[G0W0+BSE] LaBiAl₂O₆ in No. 107: refractive index at 589 nm including excitonic effects = 2.277
[HSE06+BSE] ordered Sc₀.₂₅Ga₀.₂₅Al₀.₅N in No. 6, (100) plane strained biaxially by -1.5%: refractive index at 589 nm including excitonic effects = 2.423
[HSE06+BSE] h-MgO: refractive index at 589 nm including excitonic effects = 1.795; vs measured: MgO (Fm-3m): refractive index 1.74 (mean index)
[HSE06+BSE] CdHfN2 in R-3m: refractive index at 589 nm including excitonic effects = 3.090
[G0W0+BSE] 6R-PbI₂: refractive index at 589 nm including excitonic effects = 2.799; vs measured: PbI2 (P-3m1): refractive index 2.7
[HSE06+BSE] CsRbCdSnCl₆ in No. 146: refractive index at 589 nm including excitonic effects = 2.246
[HSE06+BSE] Li₂SiS₃ in No. 9: refractive index at 589 nm including excitonic effects = 2.271
[HSE06+BSE] Na₂MgSiS₄ in No. 121: refractive index at 589 nm including excitonic effects = 2.366
[HSE06+BSE] BaHBr2 in P2/m: refractive index at 589 nm including excitonic effects = 2.018
[HSE06+BSE] AlB₄N₅ in No. 82: refractive index at 589 nm including excitonic effects = 2.137
[HSE06+BSE] Tl3NbO4 in Imm2: refractive index at 589 nm including excitonic effects = 2.547
[G0W0+BSE] orthorhombic BeSiN₂ in No. 33, (001) plane strained biaxially by -0.8%: refractive index at 589 nm including excitonic effects = 2.116
[HSE06+BSE] ordered YAl₀.₇₅Ga₀.₂₅O₃ in No. 2: refractive index at 589 nm including excitonic effects = 2.039
[HSE06+BSE] CN in No. 58, (010) plane strained biaxially by -0.5%: refractive index at 589 nm including excitonic effects = 2.298; vs measured: CN (Pbca): refractive index 1.462 (film, at 670 nm, 100 K, two-laser interferometry)
[HSE06+BSE] ordered In₀.₂₅Al₀.₇₅N in No. 6, +2% biaxial (010) strain at constant perpendicular cell length: refractive index at 589 nm including excitonic effects = 2.386
[HSE06+BSE] B1 AlN, (001) plane strained biaxially by -1.2%: refractive index at 589 nm including excitonic effects = 2.349; vs measured: unstrained AlN (wurtzite, P63mc): refractive index 2.2 (300 K)
[HSE06+BSE] MgSiO₃ post-perovskite: refractive index at 589 nm including excitonic effects = 1.856; vs measured: MgSiO3 (clinoenstatite): refractive index 1.66 (at 589 nm, single value)
[HSE06+BSE] ordered BeMg₀.₅Cd₀.₅Se₂ in No. 82: refractive index at 589 nm including excitonic effects = 2.679
[HSE06+BSE] Kr in Pm-3n, at 6 GPa: refractive index at 589 nm including excitonic effects = 1.711; vs measured: Kr (solid, Fm-3m) at ambient pressure: refractive index 1.346 (at 546.1 nm, solid at the triple point)
[HSE06+BSE] Al2O3 in R3m, +3% biaxial strain in the (0001) plane, other dimensions held: refractive index at 589 nm including excitonic effects = 1.871; vs measured: unstrained Al2O3 (phase not stated): refractive index 1.76 (mean index)
[HSE06+BSE] LaLuY₂O₆ in No. 6, uniaxially strained by +1% along [100], zero transverse strain: refractive index at 589 nm including excitonic effects = 2.146
[HSE06+BSE] Mg2ZnCdHf2O8 in Imm2: refractive index at 589 nm including excitonic effects = 1.996
[HSE06+BSE] SrGeN2 in I-42d: refractive index at 589 nm including excitonic effects = 2.496
[HSE06+BSE] BaCa5HfO8 in Immm: refractive index at 589 nm including excitonic effects = 1.967